* CsEuCl3 (Pnma): PBE+U lattice parameter a 8.078 Å, b-axis lattice constant 11.34 Å, unit-cell parameter c 7.952 Å
* PbO (lead(II) oxide), freestanding sheet, +1.5% uniaxial strain in its plane, at right angles to a shortest lattice vector: GGA-PBEsol calculated bandgap 2.7 eV
* Si (silicon): optB86b-vdW volume per atom 20 Å³ per atom; vs measured: volume = 20.02 Å³/atom (298 K, diffraction)
* CsF$_{5}$NiPd (Imma, No. 74): PBE+U largest single-site spin moment (m$_{max}$) 1.830 Bohr magnetons
* VWC2 (P-6m2), +2.25% shear strain between [1-100] and [0001]: GGA-PBEsol electronic DOS g(E$_{F}$) 0.531 states/eV per atom, Fermi-surface average of v$_{F}$ 4.726 10⁵ m/s, elastic strain energy 2.353 meV/atom, tangential stress 2.976 GPa
* B1 silver chloride, at 4 GPa: GFN1-xTB (tight binding) calculated bandgap 1.8 eV; vs measured: AgCl (Fm-3m) at ambient pressure: band gap = 3.2 eV (indirect)
* ordered ZnS$_{0.8}$Se$_{0.2}$ (R3m, No. 160), +1% uniaxial strain along [0001]: Stillinger-Weber (force field) elastic strain energy 0.519 meV/atom, tension-positive uniaxial stress 0.801 GPa
* Cd3Cu4O7 (Imm2): r²SCAN E$_{f}$ -0.9 eV atom⁻¹
* Ge$_{2}$HfO$_{8}$Zr (I$\bar{4}$, No. 82): MACE-MPA-0+D3(BJ) (machine-learned potential) E$_{f}$ -2.8 eV atom⁻¹
* Ta2C (P-31m): r²SCAN density of states N(E) averaged over approximately E$_{F}$ ± 0.2 eV 0.331 states/eV per atom
* CoCs$_{3}$F$_{9}$Zn$_{2}$ (P6$_{3}$/mmc, No. 194): PBE+U largest single-site spin moment (m$_{max}$) 2.800 Bohr magnetons
* AuZn (Fd$\bar{3}$m, No. 227): GGA-PBEsol lowest optical-branch frequency at the BZ center (negative for an imaginary mode) 101.4 cm⁻¹
* H$_{2}$O (water) (I4$_{1}$/amd, No. 141): rev-vdW-DF2 calculated minimum direct energy gap 5.623 eV; vs measured: H2O (ice, P63/mmc): optical gap = 7.4 eV (ultraviolet absorption edge)
* Pb$_{4}$S$_{3}$SnTe$_{2}$ (I4mm, No. 107): HSE06 (remark: doubtful: the step to a band edge, which was taken from another method's bands, may not hold here) calculated minimum direct energy gap 0.307 eV
* ordered Mg$_{0.2}$Zn$_{0.8}$O (Imm2, No. 44), +2.4% uniaxial strain along [010]: GGA-PBEsol (remark: doubtful) hole effective mass (harmonic mean over directions) 0.576 mₑ
* AsCNaTi$_{2}$ (P4mm, No. 99): GGA-PBE (remark: doubtful) density of states N(E) averaged over approximately E$_{F}$ ± 0.2 eV 0.424 states/eV per atom
* MoSe$_{4}$Ti (P$\bar{6}$m2, No. 187), -1% uniaxial strain along [0001]: GFN1-xTB (tight binding) (remark: doubtful: it relaxed to a cell whose proportions differ from the given one's by over 8%) volume per atom 20 Å³ per atom
* CoMnNiPd (Pmm2, No. 25), -1% biaxial strain in the (001) plane: LDA volume per atom 11 Å³ per atom
* Mo$_{5}$Ta$_{3}$ (Pmmm, No. 47), -1.5% biaxial strain in the (010) plane: PET-MAD-S 1.6 (machine-learned potential) elastic strain energy 6.742 meV/atom, average in-plane stress (tensile positive) -4.591 GPa
* In$_{2}$Pt (I4/mcm, No. 140): r²SCAN density of states N(E) averaged over approximately E$_{F}$ ± 0.2 eV 0.365 states/eV per atom, G$_{Hill}$ 36.87 GPa, modulus of elasticity (Hill average) 99.05 GPa, single-crystal elastic constant C11 156.3 GPa, single-crystal elastic constant C12 86.57 GPa, single-crystal elastic constant C13 67.57 GPa
* GeIrLa (I4$_{1}$md, No. 109), -1.6% uniaxial strain along [001]: GGA-PBEsol volume per atom 22 Å³ per atom
* AsBiNi$_{2}$ (P$\bar{6}$m2, No. 187), +1.5% biaxial strain in the (0001) plane: GGA-PBEsol ε$_{⊥}$ (normal to the (0001) plane) -2.080 %
* Mg$_{2}$Pb$_{2}$Zn (P2/c, No. 13): RPBE density of states N(E) averaged over approximately E$_{F}$ ± 0.2 eV 0.408 states/eV per atom
* rock-salt tin arsenide (Fm$\bar{3}$m, No. 225), at 2 GPa: PBE+D3(BJ) density of states N(E) averaged over approximately E$_{F}$ ± 0.2 eV 0.304 states/eV per atom, Fermi-surface average of v$_{F}$ 15.28 10⁵ m/s